Simulation summary

With DFT-HSE06, we obtain for the beryllium cadmium mercury telluride BeCd2Hg3Te6 (space group P3m1, no. 156) a computed minimum vertical band gap of 0.717 eV.
With DFT-HSE06, we obtain for Ca2NI (space group P63/mmc, no. 194) (+2% (10-10) biaxial strain) a computed minimum vertical band gap of 3.286 eV.
Experiment gives Ga2AlN3 (alloy, P63mc) a band gap of 4.09 eV (film, photoluminescence peak). Calculations on the gallium aluminum nitride Ga2AlN3 (space group I-4m2, no. 119) with DFT-PBEsol yield a computed minimum vertical band gap of 2.409 eV.
With M06, we obtain for Ca2Rb2AsSb (space group P4mm, no. 99) a computed minimum vertical band gap of 2.663 eV.
With DFT-PBEsol, we obtain for AuLaSO2 (space group P21, no. 4) a computed minimum vertical band gap of 1.393 eV.
Calculations on Al2In3P2As3 (space group R3m, no. 160) with GAM yield a computed minimum vertical band gap of 0.521 eV.
Calculations on the silver cadmium aluminum sulfide AgCd2AlS4 (space group I-42m, no. 121) with DD-RSH-CAM yield a computed minimum vertical band gap of 3.104 eV.
In experiments on NaInO2 (R-3m), the band gap is 3.9 eV (powder). Calculations on the sodium indium oxide NaInO2 (space group R-3m, no. 166) with CAM-B3LYP yield a computed minimum vertical band gap of 6.676 eV.
Measurements on ZnLi2GeS4 (β, monoclinic, Pc) find a band gap of 3.49 eV. With r2SCANh, we obtain for ZnLi2GeS4 (space group I-42m, no. 121) a computed minimum vertical band gap of 3.353 eV.
With TPSSh, we obtain for the copper gallium iodide CuGaI4 (space group I-4, no. 82) a computed minimum vertical band gap of 2.620 eV.
Experimentally, GaAs0.6P0.4 (alloy, F-43m) has a band gap of 1.91 eV (300 K). Calculations on Ga5P2As3 (space group R3m, no. 160) with PBE0+SOC yield a computed minimum vertical band gap of 2.317 eV.
Calculations on AuSiAs (space group R3m) (-1.5% uniaxial strain along [11-20]) with WC yield a computed minimum vertical band gap of 1.130 eV.
Calculations on the potassium lithium oxide KLiO (space group Cmce, no. 64) ([100], [010] shear strain component = +1.5%) with DFT-HSE06 yield a computed minimum vertical band gap of 4.127 eV.
Experimentally, K2ThCu2S4 (C2/m) at ambient pressure has an optical gap of 2.17 eV (at an unstated temperature, by optical spectroscopy). Calculations on K2ThCu2S4 (space group C2/m) (at 3 GPa) with HISS yield a computed minimum vertical band gap of 2.243 eV.
With PBEsol+D3(BJ), we obtain for the gallium aluminum antimonide GaAl5Sb6 (space group Pmm2, no. 25) a computed minimum vertical band gap of 1.100 eV.
With DFT-HSE06, we obtain for AlInNa2SeS3 (space group P1, no. 1) a computed minimum vertical band gap of 3.529 eV.
With M06-HF, we obtain for YSbO3 (space group R3m) a computed minimum vertical band gap of 10.84 eV.
In experiments on unstrained Se (P3221), the smallest direct gap is 1.95 eV (at an unstated temperature). Calculations on t-Se (uniaxial [0001] strain of +3%) with HSE06+D3(BJ) yield a computed minimum vertical band gap of 1.236 eV.
Calculations on the strontium tin fluoride SrSnF6 (space group P312, no. 149) ([11-20], [1-100] shear strain component = +5.4%) with HLE17 yield a computed minimum vertical band gap of 6.729 eV.
Calculations on CuScOSe (space group P4/nmm, no. 129) (in the ScCuOS lattice) with DFT-PBEsol yield a computed minimum vertical band gap of 1.663 eV.
With MS0, we obtain for HPbSeCl (space group C2/m) (-1.5% biaxial strain in the (001) plane) a computed minimum vertical band gap of 2.100 eV.
Calculations on K2TeS2 (space group Cmc21, no. 36) (in the Rb2TeS2 lattice) with HISS yield a computed minimum vertical band gap of 2.347 eV.
With DFT-r2SCAN, we obtain for the scandium hafnium oxide Sc2Hf2O7 (space group C2/m, no. 12) a computed minimum vertical band gap of 5.119 eV.
Experimentally, unstrained HfO2 (monoclinic, P21/c) has a smallest direct gap of 5.61 eV (powder, 300 K, diffuse reflectance). With DFT (LDA), we obtain for HfO2 (space group Pca21) (-3% uniaxial strain along [010], other dimensions held) a computed minimum vertical band gap of 4.424 eV.
As measured, InGaS3 (P61) has a band gap of 2.73 eV (imaging spectroscopic ellipsometry). Calculations on the indium gallium sulfide InGaS3 (space group Cmc21, no. 36) with r2SCAN+D3(BJ)-ATM yield a computed minimum vertical band gap of 2.425 eV.
Calculations on the cadmium mercury zinc sulfide Cd4HgZnS6 (space group P3m1, no. 156) with DFT-HSE06 yield a computed minimum vertical band gap of 1.660 eV.
Calculations on Ga4NP2As (space group I-42m, no. 121) ([110], [001] shear strain component = +3.6%) with DFT-r2SCAN yield a computed minimum vertical band gap of 1.006 eV.
With DFT-PBEsol, we obtain for Al6PAs2Sb3 (space group P3m1) a computed minimum vertical band gap of 0.413 eV.
With DFT-HSE06, we obtain for the potassium cadmium phosphide KCdP (space group P63/mmc, no. 194) a computed minimum vertical band gap of 1.024 eV.
With GW (G0W0 from r2SCAN), we obtain for the magnesium aluminum selenide MgAl2Se4 (space group I-42m, no. 121) (+1.5% (001) biaxial strain) a computed minimum vertical band gap of 3.749 eV.
With PBEsol+D3, we obtain for Al4CO4 (space group Cmc21, no. 36) (uniaxial [001] strain of +2.25%) a computed minimum vertical band gap of 3.854 eV.
With MN15, we obtain for Al2PSb (space group I-42d, no. 122) a computed minimum vertical band gap of 2.929 eV.